Simulation summary

Compound & Symmetry & System & Method & Remark & Result & experiment \\
\hline
monoclinic CoPd₂NiSi₄ & Pm & - & vdW-DF3-opt1 & - & mean atomic volume 13.3 Å3/atom & - \\
Mn2IrNi3Ga2 & P-4m2 & - & SevenNet-l3i5 (machine-learned potential) & - & G_H 50.50 GPa; VRH-averaged elastic modulus E 135.5 GPa; C11 175.4 GPa; C12 99.28 GPa; C13 138.9 GPa; C33 217.8 GPa & - \\
V3B2 & P4/mbm & +1.6% biaxial strain in the (001) plane, other dimensions held & hybrid DFT (HSE06) & - & calculated electronic band gap 0.00 eV & unstrained V3B2 (P4/mbm): band gap 0 eV (metallic, no gap) \\
orthorhombic Nb₂SeS & Pmm2 & 50% unlike-species pairs, Pmm2 ordering & DFT (PBEsol) & - & N(E) within ~0.4 eV of E_F 0.593 states/eV per atom; E − E(Pmm2 order, 25% unlike pairs) -27.74 meV/atom & - \\
tetragonal Sr₄CdS₅ & I4/mmm & - & DFT (PBEsol) & - & C13 23.64 GPa; C33 122.7 GPa; C44 24.30 GPa; isotropic Poisson ratio (VRH) 0.252; isotropic aggregate V_P 4.940 km/s; v_t (polycrystal) 2.844 km/s & - \\
orthorhombic TiV₂Fe & Immm & - & hybrid DFT (HSE06) & - & calculated electronic band gap 0.00 eV & - \\
rhombohedral Be₂HgZn₂Se₅ & R3m & - & DFT (PBEsol) & - & harmonic mean of the directional hole effective masses 0.345 m_0 & - \\
rhombohedral Sr₂ZrPbO₆ & R3 & - & GW (G0W0@r2SCAN) & - & calculated electronic band gap 3.84 eV & - \\
tetragonal NiZrGeAs & P4/nmm & at 2 GPa & TASK & doubtful: differences from other cells or methods may come from unequal k-meshes, smearings or other settings & N(E) within ~0.2 eV of E_F 0.564 states/eV per atom; spin polarization around the Fermi energy -54.87 %; maximum site-projected spin moment 0.283 μB & - \\
monoclinic Rh₃Pt₂Ni & C2/m & - & DFT (r2SCAN) & - & E_form -0.02 eV atom⁻¹ & - \\
trigonal Al₃Cu₃SeS₅ & P31m & - & hybrid DFT (HSE06) & - & calculated electronic band gap 2.18 eV & - \\
orthorhombic Ta₃Pd & Cmcm & - & hybrid DFT (HSE06) & - & E_form -0.11 eV atom⁻¹ & - \\
monoclinic Y₄Sn₃Si₅ & C2 & - & hybrid DFT (HSE06) & - & N(E) within ~0.4 eV of E_F 0.339 states/eV per atom & - \\
tetragonal FePt₃ & I4/mmm & -1.5% (001) biaxial strain & DFT (PBEsol) & - & N(E) within ~0.2 eV of E_F 1.118 states/eV per atom; avg. Fermi velocity v_F 2.872 10⁵ m/s; spin polarization around the Fermi energy -13.54 %; maximum site-projected spin moment 3.049 μB; orbital moment of the most magnetic element 0.097 μB; ΔE vs. the undeformed cell 6.403 meV/atom & unstrained FePt3 (Pm-3m): ordered moment 3.3 μB (for Fe, neutron diffraction) \\
monoclinic Mg₂MnCl₆ & C2/m & alternating spin-up and spin-down (110) planes & DFT (LDA) & - & net magnetic moment μ 0.00 μB/atom & - \\
InAl7As7P & Cm & +3% biaxial strain in the (100) plane & SevenNet-0 (machine-learned potential) & - & mean atomic volume 24.7 Å3/atom & - \\
pseudocubic Si₃P₄ & P4̄3m & - & SCAN & - & harmonic mean of the directional hole effective masses 0.315 m_0 & - \\
CrB-type niobium monoboride & - & +0.75% (001) biaxial strain & PET-MAD-S 1.6 (machine-learned potential) & - & mean atomic volume 11.6 Å3/atom & unstrained NbB (Cmcm): volume 11.39 Å³/atom (diffraction) \\
orthorhombic calcium titanate (CaTiO₃) & Amm2 & - & hybrid DFT (HSE06) & - & calculated electronic band gap 3.83 eV & CaTiO3 (perovskite, Pnma): band gap 3.5 eV (approximate) \\
orthorhombic Sc₂TiO₅ & Cmcm & +2.4% (001) biaxial strain & DFT (PBEsol) & doubtful & harmonic mean of the directional hole effective masses 1.465 m_0 & - \\
argyrodite Li₆PO₅Cl & - & - & hybrid DFT (HSE06) & - & mean atomic volume 10.6 Å3/atom & - \\
monoclinic NiVO₄ & P2/c & lattice fixed to that of FeVO₄ & hybrid DFT (HSE06) & - & net magnetic moment μ 0.17 μB/atom & - \\
trigonal LaSnSbO₆ & P3̄1m & - & TM & - & effective mass of electrons 0.53 m_0 & - \\
orthorhombic Cu₂ZnGeTe₄ & Ama2 & uniaxial [010] strain of +0.75% & DFT (PBEsol) & - & ΔE vs. the undeformed cell 0.295 meV/atom; stress along the uniaxial loading direction (positive for tension) 0.461 GPa & - \\
cubic perovskite thallium cadmium fluoride & - & - & DFT (PBEsol) & - & strong-absorption onset (α = 10 μm⁻¹) 4.296 eV; 589 nm reflectivity 9.743 %; index of refraction n for 589 nm light 1.908; optical extinction coefficient at a wavelength of 589 nm 0.000; index of refraction n for 193 nm light 1.589; optical extinction coefficient at a wavelength of 193 nm 1.094 & - \\
orthorhombic Cu₂Ge & Pnma & - & hybrid DFT (HSE06) & - & calculated electronic band gap 0.00 eV & - \\
trigonal CsK₅P₂ & P3m1 & - & DFT (r2SCAN) & - & bulk modulus B_0 15 GPa & - \\
LaMn2Si2N & Cmmm & - & PET-OMat-S (machine-learned potential) & - & mean atomic volume 13.9 Å3/atom & - \\
triclinic C₂₆H₁₂Se₈ & P1̄ & lattice fixed to that of C₂₆H₁₂S₈ & HSE06+D3(BJ) & - & effective mass of electrons 1.98 m_0 & - \\
Cu4NiSn & C2 & - & DFT (PBEsol) & without LO-TO splitting & highest-frequency Γ mode without LO–TO splitting 255 cm-1 & - \\
triclinic C₁₆H₂₂O₈ & P1̄ & at 1 GPa & r2SCAN+D3(BJ) & - & lowest optical-branch frequency at the BZ center (negative for an imaginary mode) 59.06 cm-1 & - \\
C15H26O3S & P1 & at 1.5 GPa & GW (G0W0@HSE06) & - & calculated smallest direct gap 7.480 eV & - \\